Computed values

1. orthorhombic magnesium germanium nitride [Pna21, no. 33]: r²SCAN calculated E_gap 3.35 eV; vs expt.: MgGeN2 (Pna21): band gap 4.28 eV (film, optical transmittance)